First-principles data

Q: What does DD-RSH-CAM give for AgAlSe<sub>2</sub> (silver aluminum selenide) [No. 156] (+0.5% axial strain in the [1-100] direction)?
A: The theoretical band-gap energy is 1.9 eV.
In experiments on unstrained AgAlSe2 (I-42d), the band gap is 2.5 eV.

Q: What does evGW0@r2SCAN give for Ag<sub>2</sub>PdBr<sub>6</sub> [No. 162]?
A: The theoretical band-gap energy is 0.7 eV.

Task: estimate the HSE result for V<sub>2</sub>BiTaO<sub>10</sub> [No. 38] (constrained to the TaNbV<sub>2</sub>O<sub>10</sub> lattice).
Answer: theoretical band-gap energy 2.5 eV

Q: What does HSE give for ordered In<sub>0.5</sub>Ga<sub>0.5</sub>As<sub>0.75</sub>P<sub>0.25</sub> [No. 5]?
A: The theoretical band-gap energy is 1.0 eV.

Q: What does LDA+U give for Sn<sub>4</sub>Al<sub>2</sub>O<sub>11</sub> [No. 2]?
A: The theoretical band-gap energy is 1.4 eV.

Task: estimate the WC result for CuCo<sub>4</sub>Lu<sub>5</sub> [No. 123].
Answer: theoretical band-gap energy 0.0 eV

Q: What does HSE give for MgPtV<sub>6</sub> [No. 200]?
A: The theoretical band-gap energy is 0.0 eV.

Task: estimate the HSE result for ZrAuCd2 [P4/mmm].
Answer: theoretical band-gap energy 0.0 eV

Task: estimate the HSE result for SnPbSc<sub>2</sub>O<sub>6</sub> [No. 146] (+3% biaxial strain parallel to (0001), zero out-of-plane strain).
Answer: theoretical band-gap energy 3.5 eV

Q: What does BEEF-vdW give for MnPbF<sub>6</sub> [No. 148]?
A: The theoretical band-gap energy is 2.2 eV.

Task: estimate the r2SCAN0 result for Sc<sub>2</sub>S<sub>3</sub> (scandium(III) sulfide) [No. 12].
Answer: theoretical band-gap energy 2.9 eV
When Sc2S3 (Fddd) is measured, the band gap is 2.53 eV (powder, diffuse reflection spectroscopy).

Q: What does WC give for ordered In<sub>0.25</sub>Al<sub>0.75</sub>N [No. 156] (+2.4% biaxial strain parallel to (0001), zero out-of-plane strain)?
A: The theoretical band-gap energy is 1.5 eV.

Q: What does DD-RSH-CAM give for ordered Cs<sub>0.25</sub>K<sub>0.75</sub>HO [No. 1]?
A: The theoretical band-gap energy is 8.0 eV.

Task: estimate the RS-DDH result for AgSnGaF6 [P3] (+3% biaxial strain in the (0001) plane, other dimensions held).
Answer: theoretical band-gap energy 6.4 eV

Q: What does rVV10 give for HfSe<sub>3</sub> (hafnium triselenide) [No. 11] ((001) plane strained biaxially by -1%)?
A: The theoretical band-gap energy is 0.0 eV.
When unstrained HfSe3 (ZrSe3 type, P21/m) is measured, the optical gap is 1.02 eV (diffuse reflectance spectroscopy).

Q: What does HSE12 give for Pd<sub>7</sub>Co [No. 225]?
A: The theoretical band-gap energy is 0.0 eV.

Q: What does HSE06+D3(BJ) give for PtZrHfS<sub>6</sub> [No. 156]?
A: The theoretical band-gap energy is 1.0 eV.

Task: estimate the B1WC result for CdCaAsH [No. 186] (+0.5% axial strain in the [11-20] direction).
Answer: theoretical band-gap energy 1.9 eV

Q: What does HSE give for AgSbSe [No. 12] (remark: doubtful)?
A: The theoretical band-gap energy is 0.3 eV.

Task: estimate the HSEsol result for W<sub>7</sub>Ti<sub>2</sub> [No. 164].
Answer: theoretical band-gap energy 0.0 eV

Q: What does r2SCAN+D3(BJ) give for Bi<sub>2</sub>ScNaO<sub>6</sub> [No. 146] (+3% biaxial strain parallel to (0001), zero out-of-plane strain)?
A: The theoretical band-gap energy is 0.9 eV.

Task: estimate the PBEsol+D3(BJ) result for ordered Cs<sub>1.5</sub>Rb<sub>0.5</sub>AuP [No. 6].
Answer: theoretical band-gap energy 0.6 eV

Q: What does HSE give for MnSeF [P3m1]?
A: The theoretical band-gap energy is 0.0 eV.

Q: What does r²SCAN give for Cd2MgAsClI2 [Pm] (on the lattice of MgZn2AsClI2)?
A: The theoretical band-gap energy is 1.3 eV.

Q: What does GGA-PBEsol give for CuLi<sub>2</sub>KO<sub>2</sub> [No. 139]?
A: The theoretical band-gap energy is 2.3 eV.

Q: What does HSE give for Ca2Pt3Si [R-3m]?
A: The theoretical band-gap energy is 0.0 eV.

Q: What does HISS give for ordered AlAs<sub>0.6</sub>Sb<sub>0.4</sub> [No. 160] (constrained to the Ga<sub>5</sub>As<sub>3</sub>Sb<sub>2</sub> lattice)?
A: The theoretical band-gap energy is 1.6 eV.

Q: What does HLE16 give for Cd5HgS4Te2 [P1]?
A: The theoretical band-gap energy is 1.3 eV.

Task: estimate the HSE result for ordered SnS<sub>0.5</sub>SeTe<sub>0.5</sub> [No. 156].
Answer: theoretical band-gap energy 0.0 eV

Q: What does HSE give for Ta3NbW4 [P4/mmm]?
A: The theoretical band-gap energy is 0.0 eV.

Task: estimate the GGA-PBEsol result for CoW [No. 51].
Answer: theoretical band-gap energy 0.0 eV

Task: estimate the rMS-RPBEl result for TiSe2 [Pbcn] (-2.4% biaxial strain in the (001) plane).
Answer: theoretical band-gap energy 0.0 eV
Measurements on unstrained TiSe2 (1T, normal state (1x1x1), P-3m1) find a band gap of 0.08 eV (300 K, ARPES).